formula, space group, system, theory, remark, calculated Eg^dir [eV], observed
rhombohedral indium gallium aluminum selenide InGaAl2Se6, "R3, no. 146", -, GW (G0W0@PBE), "doubtful: the step to a band edge, which was taken from another method's bands, may not hold here", 1.028, -
rhombohedral Mg2TiSiO6, "R3, no. 146", +2% uniaxial strain along [0001], PBE0, -, 5.936, -
monoclinic lithium lanthanum yttrium phosphide Li6LaYP4, "P2/m, no. 10", -, DFT (PBEsol), -, 0.784, -
zinc-blende ZnSe, F-43m, -1% biaxial strain in the (001) plane, RPBE+D3, -, 1.446, unstrained ZnSe (F-43m): band gap 2.6 eV (300 K)
orthorhombic LiScSTe, "Pmm2, no. 25", -2% biaxial strain in the (001) plane, r2SCAN0, "doubtful: the step to a band edge, which was taken from another method's bands, may not hold here", 1.657, -
trigonal Mg2PBr, "P3m1, no. 156", -, HSE06 hybrid DFT, -, 2.630, -
WRe2S3Se3, -, sheet, HSE06@PBE, -, 0.984, -
WO3, Pm-3m, -3% uniaxial strain along [110], DFT (PBE), -, 1.579, "unstrained WO3 (P21/c): smallest direct gap 3.5 eV (direct optical gap, photoelectrochemical)"
rhombohedral gallium scandium indium oxide Ga2ScInO6, "R3, no. 146", -1% biaxial strain in the (0001) plane, rev-vdW-DF2, -, 3.054, -
orthorhombic magnesium zinc oxide Mg3ZnO4, "Pmmm, no. 47", -2% uniaxial strain along [100], HSE06@PBE, -, 5.441, -
orthorhombic In7P5As2, "Imm2, no. 44", Imm2 order with 43% unlike pairs, PBE+D3, -, 0.232, -
2H delafossite copper indium oxide, -, -, DFT (PBEsol), -, 0.738, -
orthorhombic Sb4S3Se3, "Pmc2_1, no. 26", "+3.6% uniaxial strain along [001], other dimensions held", r2SCAN+D3(BJ), -, 1.154, "Sb4S3Se3 (alloy, Pnma): band gap 1.33 eV (nanostructure, optical absorption)"
monoclinic calcium tin oxide CaSn3O4, "Cm, no. 8", -, SCAN, -, 1.287, -
monoclinic tantalum vanadium oxide Ta3VO10, "Pm, no. 6", -, r2SCANh, -, 2.696, -
InTeI, -, sheet, DFT (PBE), -, 1.989, -